Simulation summary

When TaNbB2 (Cc) is calculated with PET-OMat-S (machine-learned potential), the average volume per atom is 11.5 A^3/atom.
We ran SevenNet-0 (machine-learned potential) on monoclinic In8P3As2Sb3 (Pm, no. 6) (under biaxial strain of +1.5% in the (100) plane) and found that its average volume per atom is 31.3 A^3/atom.
We ran DFT (PBE) on cubic Na3SbSe4 (I-43m, no. 217) (remark: without LO-TO splitting) and found that its highest optical phonon frequency at Γ is 243 cm-1.
We ran DFT (PBE) on orthorhombic TaTi3Si4 (Pmmm, no. 47) and found that its density of states N(E) averaged over approximately E_F ± 0.2 eV is 0.612 states/eV per atom.
We ran RPBE on rhombohedral In3Y3Sc2O12 (R3, no. 146) (remark: doubtful: it includes the strain energy of another functional's geometry) and found that its formation energy is -2.65 eV/atom.
We ran DFT (PBE) on chalcopyrite ZnSnAs2 (I-42d) (at 3 GPa) and found that its cell length a is 5.842 Å, its c-axis lattice parameter is 11.74 Å, its D_calc is 5.535 g cm⁻³, its average nearest-neighbor distance is 2.494 Å, its shortest Sn–X distance (X in the first shell) is 2.622 Å and its maximum first-shell Sn–neighbour separation r_max is 2.622 Å. As measured, ZnSnAs2 (I-42d) at ambient pressure has a = 5.851, c = 11.703 Å (experimental value quoted from earlier work). As measured, ZnSnAs2 (chalcopyrite, I-42d) at ambient pressure has a density of 5.53 g/cm³ (pycnometric).
When BaSnO3 (Imma) (+1.6% uniaxial strain along [001]) is calculated with PBE+rVV10L, the average volume per atom is 14.5 A^3/atom. In the lab, unstrained BaSnO3 (Pm-3m) shows a volume of 13.87 Å³/atom (diffraction).
When orthorhombic NbTaV2O8 (C222, no. 21) (under biaxial strain of -3% in the (001) plane) is calculated with DFT (PBE), the maximum first-shell O–neighbour separation r_max is 2.048 Å and the (001) out-of-plane strain is 3.220 %.